compound  space group  case  theory  remark  result  measured
Ta2NbW3  Cmmm  +2% biaxial strain in the (001) plane, other dimensions held  r2SCAN  -  theoretical band gap Eg 0.00 eV  -
HfMo2N3  Cm  -  SCAN  doubtful: it includes the strain energy of another functional's geometry  ΔE relative to the C2/m ordered structure (33% unlike pairs) -36.49 meV/atom  -
CaCNP  R3m  -  vdW-DF-cx  -  effective mass of electrons 1.09 mₑ  -
Al3GaO6  Cm  (010) biaxial strain, ε = +1.5%  r2SCAN  without LO-TO splitting  highest Γ-point phonon frequency 794 1/cm  -
cubic BaZrO3  Pm-3m  -  PBEsol  -  theoretical band gap Eg 3.11 eV  band gap 5.1 eV (powder, UV-vis diffuse reflectance)
SnGeSSe  Pm  (001) biaxial strain, ε = -2%  rev-vdW-DF2  -  effective mass of electrons 0.24 mₑ  -
SnGeO4  P2/c  -3.6% biaxial strain in the (100) plane, other dimensions held  r2SCAN  -  static εr 12.2  -
GaAlPSb  P3m1  -  LDA  -  formation energy per atom -0.29 eV per atom  -
Ba2ZrPbO6  P4/mmm  (001) biaxial strain, ε = -3%  PBEsol  -  theoretical minimum direct band gap 0.624 eV  -
Zr2CN  R-3m  -  LDA  -  average vF 8.354 10⁵ m/s; E − E(Fmmm) 2.16 meV/atom  -
Pb2SeTe  Pm  +3% biaxial strain in the (010) plane  GFN1-xTB (tight binding)  -  strain-induced change in total energy 13.27 meV/atom; mean in-plane stress σ∥ (positive = tensile) 2.107 GPa  -
magnesium sulphide  P6_3mc  -  PBEsol  -  mass per unit volume 2.075 g/cm³; average nearest-neighbor distance ⟨dNN⟩ 2.446 Å; lattice parameter a 4.002 Å; c 26.01 Å; average distance from the Mg site to its 4 nearest neighbors 2.447 Å  MgS (cubic, Fm-3m): density 2.68 g/cm³ (theoretical density)
TiTaCN  P4/mmm  -  r2SCAN  -  mass per unit volume 10.15 g/cm³; average nearest-neighbor distance ⟨dNN⟩ 2.175 Å; lattice parameter a 3.095 Å; c 4.351 Å; average distance from the Ta site to its 6 nearest neighbors 2.184 Å  -
wurtzite cadmium(II) selenide  -  -  PBEsol  -  elastic stiffness constant C13 38.21 GPa; elastic stiffness constant C33 83.75 GPa; elastic stiffness constant C44 13.04 GPa; VRH Poisson's ratio 0.369; polycrystalline longitudinal elastic wave velocity vl 3.588 km/s; polycrystalline transverse sound velocity 1.635 km/s  C13 39.3 GPa (hexagonal, single crystal, constant electric field), C33 84.51 GPa (wurtzite, single crystal, 298 K, adiabatic), C44 13.2 GPa (at room temperature, on a single crystal), Poisson's ratio 0.37, longitudinal speed of sound 3.86 km/s (single crystal, 300 K, piezoelectrically active mode), transverse speed of sound 1.54 km/s (single crystal, 300 K, piezoelectrically active shear mode)
GdCo2SnGe  I4mm  -  PBE  -  DOS near EF (about ±0.2 eV) 0.744 states/eV per atom; spin polarization near the Fermi level 2.55 %; largest single-site spin moment (m_max) 6.784 μ_B  -
galena (PbS)  Fm-3m  -  PET-OMat-S (machine-learned potential)  -  bulk modulus B 49 GPa  bulk modulus 62 GPa (cubic, polycrystal, 293 K)